Simulation summary

Calculations on Zr4AlC2As in P-6m2 with DFT-PBEsol (remark: without LO-TO splitting) yield a highest optical phonon frequency at Γ of 557 cm⁻¹.
With DFT-r2SCAN, we obtain for AgBSeS in Cc, No. 9 an average ε∞ of 5.886 and a mean long-wavelength refractive index of 2.426.
Calculations on Ag4SiGeO6 in Cm with DFT-r2SCAN yield a frequency of the lowest Γ-point optical mode (negative values denote imaginary frequencies) of -28.03 cm⁻¹.
Calculations on Hg3BeSeTe3 in R3m, No. 160 with PET-OMat-S (machine-learned potential) yield an E_f of -0.16 eV atom⁻¹.
With HSE03, we obtain for TlCdAs3O6 in R3, No. 146 (remark: without LO-TO splitting) a highest optical phonon frequency at Γ of 831 cm⁻¹.
With DFT-PBEsol, we obtain for SnTlAlHgBr4 in Cm, No. 8 a frequency of the lowest Γ-point optical mode (negative values denote imaginary frequencies) of 27.08 cm⁻¹.
With DFT-PBEsol, we obtain for PdPtAgTa in I-4m2, No. 119 a product of resistivity and electron mean free path, averaged over directions of 12.26 10⁻¹⁶ Ω m², an in-plane ρ0 × λ (⊥ c) of 9.147 10⁻¹⁶ Ω m², a ρ0 × λ (∥ c) of 38.26 10⁻¹⁶ Ω m², a Poisson's ratio from the Hill-averaged bulk and shear moduli of 0.362, a longitudinal sound speed in the polycrystalline material of 4.528 km/s and an aggregate shear-wave velocity VS of 2.108 km/s.
Calculations on AlGa3SbN3 in Pm, No. 6 with DFT-HSE06 yield an E_f of -0.30 eV atom⁻¹.
Calculations on RhAg2RbF6 in R-3, No. 148 (-0.8% biaxial strain parallel to (11-20)) with WC yield an energy relative to the unstrained structure of 0.259 meV per atom and a direction-averaged in-plane stress σip (positive for tension) of -0.313 GPa.
With OFR2, we obtain for Fe2CoGa in F-43m a DOS within ~0.2 eV of EF of 0.828 states/eV per atom, a mean magnitude of the group velocity on the Fermi surface of 2.829 10⁵ m/s, a near-EF spin polarization of -38.47 % and a largest single-site spin moment (m_max) of 2.536 μB.
Calculations on Sr4Ba2Se3Te3 in C2/m, No. 12 with DFT-r2SCAN yield a harmonic average of the effective mass of holes over crystal directions of 0.467 m₀, a Γ-point frequency of the computational cell's topmost phonon branch of 144.3 cm⁻¹ and a ΔH_mix relative to Ba2SeTe (R-3m) and Sr2SeTe (R-3m) of 13.52 meV per atom.
Calculations on BeNaAs in P4/nmm, No. 129 with DFT-HSE06 yield a mean atomic volume of 17.2 Å3/atom. Measurements on BeNaAs (P63/mmc) find a volume of 18.85 Å³/atom (diffraction).
Calculations on CuTiZr2 in P4_2/mmc, No. 131 with DFT-r2SCAN yield a theoretical band-gap energy of 0.00 eV.
With PBE0, we obtain for Sn3Ge3SeSTe4 in Cm, No. 8 a mean atomic volume of 28.7 Å3/atom.
With DFT-PBEsol, we obtain for AlIrTaLi in F-43m, No. 216 an electron band mass of 0.32 m₀.
Calculations on LiBrF4 in I-4, No. 82 with DFT-r2SCAN yield a static relative permittivity of 4.9.
With DFT-r2SCAN, we obtain for IrSi2 in I4/mcm, No. 140 an E_f of -0.33 eV atom⁻¹.
With DFT-r2SCAN, we obtain for SnTi2N in R-3m, No. 166 (remark: without LO-TO splitting) a highest optical phonon frequency at Γ of 583 cm⁻¹.
Calculations on NaAgPtF6 in P312 with DFT-PBEsol yield an elastic stiffness c33 of 23.89 GPa, an elastic stiffness c44 of 6.10 GPa, a Poisson's ratio from the Hill-averaged bulk and shear moduli of 0.366, a longitudinal sound speed in the polycrystalline material of 2.633 km/s, an aggregate shear-wave velocity VS of 1.212 km/s and a Debye temperature ΘD from the average sound velocity of 163.7 K.
With DFT-PBEsol, we obtain for Ca2Fe2Ge2C in C2/m a DOS within ~0.2 eV of EF of 0.458 states/eV per atom, a GH of 57.70 GPa, a VRH Young's modulus of 141.6 GPa, a Poisson's ratio from the Hill-averaged bulk and shear moduli of 0.227, a longitudinal sound speed in the polycrystalline material of 5.646 km/s and an aggregate shear-wave velocity VS of 3.357 km/s.
With DFT-r2SCAN, we obtain for PbSi3 in C2/m a density of 4.972 g/cm^3, a mean NN distance of 2.426 Å, a lattice parameter a of 13.59 Å, a b lattice parameter of 4.093 Å, a lattice parameter c of 7.091 Å and a conventional unit cell angle β of 99.29 deg.
Calculations on PbSi5C6 in P-4m2, No. 115 with M11 yield a theoretical Eg (direct) of 6.499 eV.
Calculations on Rh3As2 in P-3m1, No. 164 with DFT-HSE06 yield a DOS within ~0.2 eV of EF of 0.797 states/eV per atom.
Calculations on BiLaNa2Te2S2 in P2/m, No. 10 with MS2 yield a theoretical band-gap energy of 1.78 eV.
Calculations on Pt3Ir6ZrHf2 in C2/m, No. 12 (-0.75% biaxial strain parallel to (001)) with PET-OMat-S (machine-learned potential) yield a frequency of the lowest Γ-point optical mode (negative values denote imaginary frequencies) of 85.60 cm⁻¹.
With r²SCAN+SOC, we obtain for In2GeS in I-42d, No. 122 a harmonic average of the effective mass of holes over crystal directions of 0.674 m₀.
With DFT-HSE06, we obtain for ordered SnS0.25Se0.75 in R-3m, No. 166 (-3.6% [1-100] uniaxial strain) a mean atomic volume of 26.1 Å3/atom.
Calculations on HfCdCu2Se2Te2 in Fmm2, No. 42 (+1% biaxial strain parallel to (001)) with DFT-r2SCAN yield a frequency of the lowest Γ-point optical mode (negative values denote imaginary frequencies) of 41.03 cm⁻¹.
With PET-MAD-S 1.6+D3(BJ) (machine-learned potential), we obtain for L21 AlFe2Ta (under 8 GPa) a mean atomic volume of 12.0 Å3/atom.
With rVV10, we obtain for GaZn2MgCa in I-4m2, No. 119 an E_f of -0.27 eV atom⁻¹.
With DFT-HSE06, we obtain for Ru2LaSi2N in I4/mmm, No. 139 a DOS within ~0.2 eV of EF of 0.132 states/eV per atom, a GH of 69.16 GPa, a VRH Young's modulus of 184.9 GPa, an elastic stiffness c11 of 271.1 GPa, an elastic stiffness c12 of 128.7 GPa and an elastic stiffness c13 of 158.0 GPa.
Calculations on SnTiTeSSe2 in P1, No. 1 with DFT-HSE06 (remark: doubtful: it includes the strain energy of another functional's geometry) yield a ΔH_mix relative to TiSnS2Se2 (C2) and TiSnTe2Se2 (C2) of 2.410 meV per atom.